When ZrTi3Si3Ge [Pm] (+1.2% biaxial strain in the (001) plane) is calculated with PBEsol, the cell volume per atom is 16 Å³ per atom.
We ran r2SCAN on ZrAl2MgO6 [P4/mmm] and found that its cell volume per atom is 9 Å³ per atom.
We ran rev-vdW-DF2 on SbBN2 [Pmmn] (at 1.5 GPa) and found that its cell volume per atom is 11 Å³ per atom.
When Ni3Co [R-3m] (uniaxial [0001] strain of -1.5%) is calculated with PET-OMat-S (machine-learned potential), the cell volume per atom is 11 Å³ per atom.
We ran PET-OMat-S (machine-learned potential) on ordered In0.5Ga0.5Sb [P3m1] and found that its cell volume per atom is 33 Å³ per atom.
We ran PBE+D3(BJ) on HgBi2TiO6 [P4mm] (at 4 GPa) and found that its cell volume per atom is 14 Å³ per atom.
We ran rigid-ion Morse (force field) on TiSr2GeO6 [Fm-3m] and found that its cell volume per atom is 12 Å³ per atom.
We ran PBEsol on NiPtFe2 [Pmmm] (biaxial ε_∥ = +3%, (001) plane) and found that its cell volume per atom is 13 Å³ per atom.
When rock-salt PbSe (biaxial ε_∥ = -2%, (001) plane) is calculated with r2SCAN, the cell volume per atom is 28 Å³ per atom. In the lab, unstrained PbSe (Fm-3m) shows a volume of 28.71 Å³/atom (diffraction).
We ran PBE on Cd2Li2NAs [R3m] and found that its cell volume per atom is 17 Å³ per atom.
When Ga4InAlN6 [Cm] is calculated with GFN1-xTB (tight binding), the cell volume per atom is 13 Å³ per atom.
We ran GFN1-xTB (tight binding) on ordered InP0.5As0.5 [P-4m2] and found that its cell volume per atom is 27 Å³ per atom.
When ZrSiO4 [P2/c] (at 6 GPa) is calculated with PET-MAD-S 1.6 (machine-learned potential), the cell volume per atom is 11 Å³ per atom. When ZrSiO4 (I41/amd) at ambient pressure is measured, the volume is 10.97 Å³/atom (diffraction).
When Li4Fe3CoO8 [R-3m] is calculated with PBEsol, the cell volume per atom is 9 Å³ per atom.
When TaTlSe4 [P-6m2] is calculated with rev-vdW-DF2, the cell volume per atom is 24 Å³ per atom.
We ran PET-OMAD-S (machine-learned potential) on TiO2 [Pnma] (biaxial ε_∥ = +2%, (010) plane) and found that its cell volume per atom is 17 Å³ per atom. In experiments on unstrained TiO2 (P42/mnm), the volume is 10.40 Å³/atom (diffraction).